| Compound | Symmetry | Case | Method | Volume [Å³/atom] | experiment |
|---|---|---|---|---|---|
| ordered In₀.₇₅Ga₀.₂₅Te₀.₅Se₀.₅ | P3m1, trigonal | - | MACE-MPA-0+D3(BJ) (machine-learned potential) | 31 | - |
| AgLi₂Sb | F-43m, cubic | - | r2SCAN | 18 | volume 17.83 Å³/atom (diffraction) |
| ordered Hf₀.₅Zr₀.₅NbN₂ | Pmm2, orthorhombic | SL with (m, n) = (1, 1) | PET-OMat-S (machine-learned potential) | 11 | - |
| ordered K₀.₅Li₀.₅TaO₃ | R3, rhombohedral | - | SevenNet-l3i5 (machine-learned potential) | 13 | - |
| InScB₂O₆ | R32, rhombohedral | SL with (m, n) = (2, 2) | PBEsol | 10 | - |
| ordered Ba₀.₅Sr₀.₅TiO₃ | P4/mmm, tetragonal | SL with (m, n) = (2, 2) | SevenNet-l3i5 (machine-learned potential) | 13 | - |
| NbTaCTe | Imm2, orthorhombic | - | PBE | 17 | - |
| NbTaScLaO₈ | I-4, tetragonal | SL with (m, n) = (1, 1) | SevenNet-l3i5 (machine-learned potential) | 13 | - |